Formula & Symmetry & Method & Result & observed \\
\hline
Ti$_{6}$Ru$_{7}$Al(11$\bar{2}$0) slab & No. 148 & DFT (r2SCAN) & vacuum work function 4.20 eV & - \\
PbCu4Au3O12 & Im-3 & hybrid DFT (HSE06) & largest atomic magnetic moment 1.02 Bohr magnetons; saturation magnetisation μ_0M_s 0.06 T & - \\
beta-Si$_{3}$N$_{4}$ & - & hybrid DFT (HSE06) & V/N 10.4 Å3/atom & volume 10.39 Å³/atom (150 K, diffraction) \\
NaInSe$_{2}$ & No. 166 & DFT (r2SCAN) & hydrogenic acceptor level depth E$_{A}$ − E$_{V}$ 82.27 meV; a$_{B}$* of a hydrogen-like acceptor 5.7 Å; hydrogenic donor binding energy 26.55 meV; orbit radius of a donor electron in the hydrogenic model 17.3 Å; static relative permittivity ε$_{r}$ screening a point charge 15.7 & - \\